First-principles data

r2SCAN meta-GGA gives As<sub>6</sub>Ca<sub>3</sub>La<sub>3</sub>Mg<sub>2</sub> (R3, rhombohedral) a formation energy from the elements of -1.34 eV per atom.
r2SCAN meta-GGA predicts that CuAu7 (Im-3m) has a density ρ of 17.59 g/cm3, a signed distance to the hull of all other phases (positive above) of 61 meV per atom and a Fermi-level density of states of 0.31 per eV per atom.
GGA-PBE predicts that Np2AsTe (R-3m) has a density ρ of 10.23 g/cm3, a signed distance to the hull of all other phases (positive above) of -17 meV per atom, an E<sub>coh</sub> of 4.62 eV per atom and a Fermi-level density of states of 2.56 per eV per atom.
r2SCAN meta-GGA predicts that orthorhombic lanthanum indate (Pnma, orthorhombic) has a formation energy from the elements of -2.80 eV per atom.
r2SCAN meta-GGA gives CoTcZr<sub>2</sub> (Fm-3m, cubic) a density ρ of 8.25 g/cm3, a signed distance to the hull of all other phases (positive above) of -12 meV per atom, an E<sub>coh</sub> of 5.98 eV per atom and a Fermi-level density of states of 0.43 per eV per atom.
r2SCAN+rVV10 gives CdInKSb<sub>2</sub> (I-4m2, tetragonal) a formation energy from the elements of -0.34 eV per atom.
HSE06 hybrid DFT gives InIrS (P2<sub>1</sub>/c, monoclinic) a computed bandgap of 0.54 eV.
r2SCAN meta-GGA gives CsCdClF2 (P4/mmm) an average volume per atom of 21.8 Å^3/atom.
r2SCAN meta-GGA predicts that Cl<sub>4</sub>SSr<sub>3</sub> (P6<sub>3</sub>mc, hexagonal) has a magnetic moment of 0.00 μ_B/atom.
r2SCAN meta-GGA gives antifluorite K2ReBr6 (Fm-3m) a maximum local magnetic moment of 1.98 Bohr magnetons, a μ<sub>0M</sub> of 0.00 T and a ferromagnetic stabilization energy relative to the lowest competing magnetic order of -17 meV per magnetic atom.
r2SCAN meta-GGA predicts that KScBr4 (I41/a) has an average volume per atom of 35.8 Å^3/atom.
DD-r2SCANH with spin-orbit coupling gives double perovskite Ca<sub>2</sub>MgO<sub>6</sub>Te a bandgap difference (lowest direct − fundamental, DD-r2SCANH) of 0.15 eV.
r2SCAN meta-GGA gives ClEu<sub>2</sub>PPt (R3m, rhombohedral) a magnetic moment of 2.82 μ_B/atom.
r2SCAN meta-GGA predicts that tetragonal BiIn$_5$Ce$_2$ (I4/mmm, No. 139) has a formation energy from the elements of -0.56 eV per atom.
r2SCAN+rVV10 gives Fr2CsScBr6 (Fm-3m) a computed bandgap of 3.81 eV.
r2SCAN+rVV10 gives Cu<sub>2</sub>HfK<sub>2</sub>S<sub>4</sub> (C222, orthorhombic) a formation energy from the elements of -1.23 eV per atom.
r2SCAN meta-GGA predicts that RbLiHfF6 (F-43m) has a magnetic moment of 0.00 μ_B/atom.
r2SCAN meta-GGA predicts that Cs<sub>3</sub>CuO<sub>4</sub> (I-42m, tetragonal) has a formation energy from the elements of -0.86 eV per atom.
r2SCAN+rVV10 gives Cl<sub>5</sub>K<sub>4</sub>Rb (P4/m, tetragonal) a magnetic moment of 0.00 μ_B/atom.
r2SCAN meta-GGA gives AcMn7O12 (Im-3) a magnetic moment of 1.40 μ_B/atom.
r2SCAN meta-GGA predicts that Li<sub>2</sub>S<sub>3</sub>Sn (C2/c, monoclinic) has a computed smallest direct gap of 1.84 eV. In experiments on it, the band gap is 2.38 eV.
PBEsol+DMFT at 600 K with a fixed double counting, paramagnetic gives Co<sub>3</sub>S<sub>4</sub>Zn (I-42m, tetragonal) (double counting: fixed, kelvin: 600) a paramagnetic DMFT band gap of 0.0 eV, a largest PM-state long-lived site magnetic moment along one axis calculated with DMFT of 1.9 Bohr magnetons and a largest DMFT instantaneous on-site magnetic moment (z component) of 2.16 Bohr magnetons.
r2SCAN meta-GGA gives HgPt (P4/mmm, tetragonal) an average volume per atom of 17.6 Å^3/atom. In experiments on HgPt (P4/mmm), the volume is 16.88 Å³/atom (diffraction).
r2SCAN meta-GGA gives triclinic CuWO4 (P-1) a density ρ of 7.74 g/cm3, a signed distance to the hull of all other phases (positive above) of 1 meV per atom and an E<sub>coh</sub> of 5.67 eV per atom. In experiments on it, the density is 7.5 g/cm³ (298 K).